DFT-LDA predicts that Ca3P2 in P-3m1 (+2% uniaxial strain along [11-20]) has an atomic volume of 24.2 A^3/atom. CHGNet 0.3.0 (machine-learned potential) predicts that cubic perovskite lead metastannate has a lowest optical phonon frequency at Γ (imaginary shown as negative) of -174.7 1/cm. DFT (PBE) gives SrBaRu2O6 in I-42m, no. 121 a ΔHf of -1.75 eV atom⁻¹. r2SCAN meta-GGA gives c-sodium tetrathiophosphate a calculated smallest valence-to-conduction band gap at the same k-point of 2.575 eV. Experimentally, Na3PS4 (P-421c) has a band gap of 4.05 eV (powder, UV-vis diffuse reflectance). DFT (PBE) predicts that Zr2GeSiO8 in Pmmm, no. 47 has a me* of 0.33 m₀. DFT (PBE) predicts that Pd2Cu in Cmcm, no. 63 (at 8 GPa) has an electronic DOS in a window of about ±0.2 eV centered on the Fermi energy of 0.923 states/eV per atom. MACE-MPA-0 (machine-learned potential) gives Mo2RuCo in P3m1, no. 156 a ΔHf of 0.20 eV atom⁻¹. HSE06 hybrid DFT gives FeTeS in Pmn2_1, no. 31 (+2.25% shear strain between [001] and [100]) a calculated smallest valence-to-conduction band gap at the same k-point of 1.404 eV. PBE+U gives NaGdTiO4 in Pbcm, no. 57 a unit-cell parameter a of 12.68 angstrom, a unit-cell parameter b of 5.423 angstrom and a c of 5.306 angstrom. DFT (PBE) predicts that SiGeO4 in Pmn21 has a reciprocal of the direction-averaged inverse hole effective mass of 1.329 m₀. PBE+D3(BJ) predicts that Nb2W2SSe7 in Pm, no. 6 (+1% biaxial strain in the (001) plane) has a unit-cell parameter a of 5.835 angstrom, a unit-cell parameter b of 3.372 angstrom, a c of 12.49 angstrom, a ρ of 7.688 g/cm^3, a mean nearest-neighbour (NN) spacing of 2.518 angstrom and a d_min(Se–first shell) of 2.534 angstrom. DFT (PBE) gives CrVO4 in Cmmm (-2% uniaxial strain along [001]) a maximum first-shell O–neighbour separation r_max of 1.952 angstrom and a mean lateral strain ε_lat of 0.612 %. PET-OMat-S (machine-learned potential) gives RuNi2AgAl4 in P4/mmm, no. 123 a bulk elastic modulus of 150 GPa. PET-OMat-S (machine-learned potential) gives WNb3Mo2C3 in P3m1 (remark: without LO-TO splitting) a highest optical phonon frequency at Γ of 639 1/cm. DFT-LDA predicts that iron(III) oxyfluoride in Pmn2_1, no. 31 (-2.4% biaxial strain in the (001) plane) has a net magnetization of 0.00 Bohr magnetons per atom. PET-OMat-S (machine-learned potential) predicts that zinc germanium dinitride in R-3m, no. 166 has a bulk elastic modulus of 193 GPa. PBEsol0 gives LaCuAsCl in R3m, no. 160 a calculated band gap of 3.39 eV. MACE-MPA-0 (machine-learned potential) predicts that La2ScAlO6 in C2/m, no. 12 has an atomic volume of 12.3 A^3/atom. DFT (PBEsol) gives MoPt2-type VPt2 a ΔHf of -0.57 eV atom⁻¹. When VPt2 (Immm) is measured, the formation enthalpy is -111.6 kJ/mol (direct synthesis calorimetry at 1473 K). rSCAN gives Al4P3As in I-42m, no. 121 an atomic volume of 21.0 A^3/atom. PBE+rVV10L gives WCr2B3 in Amm2 an electronic DOS in a window of about ±0.4 eV centered on the Fermi energy of 0.630 states/eV per atom. PBE+D3 predicts that SrCaCu2Se4 in P4/mmm, no. 123 (-2.25% biaxial strain in the (100) plane) has an electronic DOS in a window of about ±0.2 eV centered on the Fermi energy of 0.327 states/eV per atom. DFT (PBEsol) predicts that Pd3Fe in C2/m, no. 12 (on the lattice of Ni3Fe) has a net magnetization of 0.79 Bohr magnetons per atom. Measurements on unstrained Pd3Fe (phase not stated) find a saturation moment per atom of 1.09 μB (atomically ordered, extrapolated to 0 K and infinite field, magnetic induction). DFT (PBE) predicts that half-Heusler NbCoSb in F-43m, no. 216 has a unit-cell parameter a of 5.973 angstrom, a ρ of 8.527 g/cm^3 and a mean nearest-neighbour (NN) spacing of 2.586 angstrom. Experimentally, it has a = 5.897 Å (half-Heusler, JCPDS reference card, X-ray diffraction) and a density of 8.866 g/cm³ (half-Heusler, polycrystal, from lattice constant, hot pressed at 1100 C, X-ray density).